DFT results

GGA-PBEsol predicts that ZnCdRh4O8 (space group F-43m, #216) (remark: doubtful) has an average electronic part of the relative permittivity of 9.578 and a static refractive index n(0) averaged over directions of 3.095.

GGA-PBE gives β-Nb2N (space group P-31m, #162) (remark: doubtful: it includes the strain energy of another functional's geometry) a formation energy from the elements of -0.98 eV per atom. Measurements on it find a formation enthalpy of -255.6 kJ/mol, or -0.8832 eV/atom (298.15 K, combustion bomb calorimetry).

HSE06@PBE predicts that a (010) slab of InAlGa2P4 (space group Cm, #8) (film 5.9 angstroms in thickness) has a calculated band gap of 1.83 eV.

GGA-PBE gives an aluminum-for-germanium substitution in a sheet of GeTiO3 (site fraction 1/6) (remark: doubtful: it includes the strain energy of another functional's geometry) a substitution energy E_sub of -2.13 eV.

RPBE gives MgZnO2 (space group P4/mmm) a maximum zone-centre vibrational frequency of the computational cell of 481.6 cm⁻¹ and a mixing enthalpy with respect to Fm-3m MgO and Fm-3m ZnO of -11.98 meV/atom.

GGA-PBE gives the (100) surface of SnSiO4 (space group C2) (9.9 Å film) (remark: doubtful: the gap is so narrow that the bands may be crossed or inverted) a calculated min. direct gap of 0.016 eV.

GGA-PBEsol predicts that Y3ThN4 (space group Pm-3m, #221) has a formation energy from the elements of -1.80 eV per atom.

PET-OMat-S (machine-learned potential) predicts that a neutral tellurium-site vacancy (next to 3 Mn) in a sheet of MnBi2Te4 (28-atom cell, μi = μi(pure element)) has a formation energy of 2.00 eV.

GGA-PBEsol predicts that Y2AlPbSi2 (space group P-1, #2) has a near-Fermi-level density of states (DOS, window half-width ≈ 0.4 eV) of 0.435 states/eV per atom.

GGA-PBE gives Hg4Zn6Te5SSe4 (space group Pm, #6) a S–neighbour distance averaged over the 4 closest atoms of 2.467 Å and a Te–neighbour distance averaged over the 4 closest atoms of 2.736 Å.

LAK predicts that a silver-for-strontium substitution in SrCu2O2 (space group Fddd, #70) (site fraction 1/6) (remark: doubtful: it includes the strain energy of another functional's geometry) has a substitution energy E_sub of 4.97 eV.

HSE06@PBE gives a (11-20) slab of wurtzite GaAs (space group P6_3mc, #186) (film 6.0 angstroms in thickness) a calculated band gap of 1.43 eV. When GaAs (phase not stated) is measured, the band gap is 1.43 eV (low-temperature grown).

r²SCAN gives an arsenic-for-tin substitution (site 2 of 4) in AgAuNi4Sn4 (space group Pm, #6) (25% As substitution) a near-Fermi-level density of states (DOS, window half-width ≈ 0.4 eV) of 0.392 states/eV per atom.

optB88-vdW predicts that Ca6N2BiSb (space group Fm-3m, #225) has an effective mass of electrons of 0.14 mₑ.

GGA-PBEsol predicts that a (001) slab of PtGe2 (space group Pnnm, #58) (film 7.3 angstroms in thickness) has an electron work function of 4.66 eV.

PET-OMat-S (machine-learned potential) predicts that a neutral fluorine-site vacancy in cubic AlF3 (Al-rich environment, 32 atoms per supercell) has a formation energy of 2.11 eV.

PBE+D3(BJ) gives a 2D form of SnCuO2 (space group P4mm, #99) (N = 4 layers) (remark: doubtful) a cleavage energy Ecl of 0.53 J/m2.

GFN1-xTB (tight binding) predicts that ordered Sn0.375Si0.625 (space group Pm, #6) has a bulk modulus B0 of 74 GPa.

r²SCAN gives a (10-10) slab of PbCdTe2 (space group R-3m, #166) (film 5.2 angstroms in thickness) an electron affinity χ of 3.92 eV.

rSCAN predicts that a (100) slab of BaLiTeF (space group P4/nmm, #129) (film 6.7 angstroms in thickness) (remark: doubtful: it includes the strain energy of another functional's geometry) has a surface energy γ of 0.64 J/m2.

HSE06@PBE predicts that a 2D form of Hf2ZrSe6 (space group C2/m, #12) (N = 2 layers) has a calculated min. direct gap of 1.346 eV.

PBE+D4 predicts that a 2D form of ordered InTe0.5Se0.5 (space group R3m, #160) (1-layer) has an effective mass of electrons of 0.18 mₑ.

rSCAN predicts that a (100) slab of tetragonal GeO2 (film 11.1 angstroms in thickness) (remark: doubtful: it includes the strain energy of another functional's geometry) has a surface energy γ of 1.25 J/m2.

GGA-PBE predicts that NbAs2 (space group C2/m, #12) has a lattice parameter a of 9.430 Å, a lattice constant b of 3.411 Å, a c-axis lattice parameter of 7.860 Å, a crystal density of 7.324 g/cc, a mean nearest-neighbour (NN) spacing of 2.626 Å and a β angle of the conventional unit cell of 119.5 degrees. Experimentally, it has a = 9.402, b = 3.395, c = 7.821 Å (powder X-ray diffraction, on the paper's own axes) and a density of 7.41 g/cm³ (monoclinic).